First-principles data

r2SCAN gives ordered InP₀.₂Sb₀.₈ in R3m, No. 160 (+3% equibiaxial strain in (0001), other strain components zero) (remark: without LO-TO splitting) an ω_max(Γ) of 284 cm^-1.
optB88-vdW predicts that Nb₆C₂N in P312, No. 149 has a density of states N(E) averaged over approximately EF ± 0.4 eV of 0.433 states/eV per atom and a mixing energy relative to Nb₂N and Nb₂C in the P3̄1m structure of -11.03 meV per atom.
LDA gives HfRhCuAl in F-43m a cell volume per atom of 14.6 A^3/atom.
optB88-vdW gives TiMoN2 in Pnnm (remark: doubtful: it includes the strain energy of another functional's geometry) a formation energy from the elements of -1.42 eV/atom.
AM05 gives cubic tantalum(IV) carbide ((110) plane strained biaxially by -1.5%) a cell volume per atom of 10.7 A^3/atom. In the lab, unstrained TaC (Fm-3m) shows a volume of 11.04 Å³/atom (diffraction).
PET-OMAD-S (machine-learned potential) predicts that ScTi₂Ga₄ in I4/mmm, No. 139 has a cell volume per atom of 16.4 A^3/atom.
PET-OMat-S (machine-learned potential) predicts that ScBiO₃ in Cc, No. 9 ((100) plane strained biaxially by +1.5%) has an E_strain of 3.239 meV per atom and an average of the two in-plane principal stresses (tension taken as positive) of 2.405 GPa.
PET-OMat-S (machine-learned potential) predicts that Ca₂Rh₃Cd in R3̄m, No. 166 has a compression modulus of 97 GPa.
HSE06 gives SrCaMgS₃ in C2/c, No. 15 (cell parameters taken from SrCaMgSe₃) (remark: without LO-TO splitting) an ω_max(Γ) of 256 cm^-1.
r2SCAN predicts that Y3Co2Ga in P4/mmm (-1.5% biaxial strain in the (001) plane) has an out-of-plane strain ε⊥ for the (001) orientation of 1.063 %.
r2SCAN predicts that Pb2Fe2OS2F2 in I4/mmm (-2% biaxial strain in the (001) plane) (remark: doubtful: the run may have ended in a false, metastable or unconverged electronic or spin state; without LO-TO splitting) has an ω_max(Γ) of 596 cm^-1.
PBEsol predicts that Ti2VPd3Ge3 in Amm2 (remark: not the ground state; doubtful) has a minimum optical phonon frequency ω_min at the Γ point (imaginary modes negative) of 95.71 cm^-1, a total EPC strength λ of 0.299 and a mean free path of electrons at room temperature of 2.406 nm.